We ran DFT-r2SCAN on AlZr$_{4}$N$_{3}$ in P6$_{3}$/mmc and found that its mean atomic volume is 14 Å³/atom.
We ran r2SCAN+rVV10 on Co$_{13}$Pt$_{3}$ in P-6m2 and found that its mean atomic volume is 12 Å³/atom.
When ScZr$_{2}$Bi in P4$_{2}$/mmc is calculated with DFT-r2SCAN, the mean atomic volume is 23 Å³/atom.
We ran r2SCAN+rVV10 on Cs$_{2}$CdSnSe$_{4}$ in I-42m and found that its mean atomic volume is 33 Å³/atom.
We ran DFT-r2SCAN on α-CsReO$_{4}$ in I4$_{1}$/amd and found that its mean atomic volume is 21 Å³/atom.
We ran HSEsol on RbAgNb4P2S20 in P1 and found that its mean atomic volume is 24 Å³/atom.
We ran optB86b-vdW on SrSbSe2F in P4/nmm and found that its mean atomic volume is 24 Å³/atom.
When La$_{3}$AlBr$_{3}$ in Pm-3m is calculated with DFT-r2SCAN, the mean atomic volume is 34 Å³/atom.
We ran DFT-PBEsol on SbSiTe3 in R-3, rhombohedral and found that its mean atomic volume is 31 Å³/atom.
When LaBiO2I2 in P4mm is calculated with r2SCAN+D4, the mean atomic volume is 26 Å³/atom.
When anti-Ruddlesden-Popper Ca$_{4}$Sb$_{2}$O is calculated with DFT-r2SCAN, the mean atomic volume is 26 Å³/atom. When it is measured, the volume is 25.53 Å³/atom (diffraction).
When Zr$_{5}$BN$_{4}$ in I4/m is calculated with DFT-r2SCAN, the mean atomic volume is 13 Å³/atom.
When ZrOTe in P4/nmm is calculated with optB86b-vdW, the mean atomic volume is 20 Å³/atom.
We ran DFT-r2SCAN on CaFe2O4-type CaCo$_{2}$O$_{4}$ and found that its mean atomic volume is 9 Å³/atom.
We ran r2SCAN+rVV10 on CaAl$_{12}$O$_{19}$ in P6$_{3}$/mmc and found that its mean atomic volume is 9 Å³/atom.
We ran DFT-r2SCAN on Mn$_{3}$Ga$_{2}$Al in Cmmm and found that its mean atomic volume is 14 Å³/atom.
When ordered Sn$_{0.5}$Ge$_{0.5}$Se in Pmc2$_{1}$ is calculated with vdW-DF-cx, the mean atomic volume is 24 Å³/atom.
When AgZn$_{2}$F$_{5}$ in Cmcm is calculated with DFT-r2SCAN, the mean atomic volume is 13 Å³/atom.
We ran DFT-r2SCAN on Ca2AlTiO5 in Ima2 and found that its mean atomic volume is 12 Å³/atom.
When Ti$_{7}$Ni$_{6}$ in R-3m is calculated with DFT-r2SCAN, the mean atomic volume is 14 Å³/atom.
We ran DFT-r2SCAN on Zr3SnC in Pm-3m and found that its mean atomic volume is 19 Å³/atom.
We ran r2SCAN+U on LiNiVO4 in Imma and found that its mean atomic volume is 10 Å³/atom.
We ran r2SCAN+rVV10 on cubic perovskite CsPbF$_{3}$ and found that its mean atomic volume is 22 Å³/atom. In experiments on it, the volume is 21.77 Å³/atom (diffraction).
We ran r2SCAN+rVV10 on HfTeSe4 in P2/m and found that its mean atomic volume is 27 Å³/atom.
When Ba$_{2}$NiZn in R3m is calculated with r2SCAN+rVV10, the mean atomic volume is 35 Å³/atom.
We ran r2SCAN+rVV10 on Cd2SeS in Pna21 and found that its mean atomic volume is 27 Å³/atom.
When Mn$_{7}$PtN$_{2}$ in P4/mmm is calculated with DFT-r2SCAN, the mean atomic volume is 13 Å³/atom.
We ran vdW-DF-cx on ordered Ta$_{2}$Se$_{0.5}$S$_{0.5}$ in P4mm and found that its mean atomic volume is 17 Å³/atom.
When Tl$_{2}$Cu$_{2}$ZrTe$_{4}$ in C222 is calculated with r2SCAN+rVV10, the mean atomic volume is 29 Å³/atom.
We ran r2SCANh on Ca3MoO6 in P21/c and found that its mean atomic volume is 13 Å³/atom.
When Sr2CaTeO6 in P21/c is calculated with DFT-PBEsol, the mean atomic volume is 14 Å³/atom. Measurements on it find a volume of 13.91 Å³/atom (diffraction).
We ran r2SCAN+rVV10 on Hg$_{2}$CdSeS$_{2}$ in Cmc2$_{1}$ and found that its mean atomic volume is 26 Å³/atom.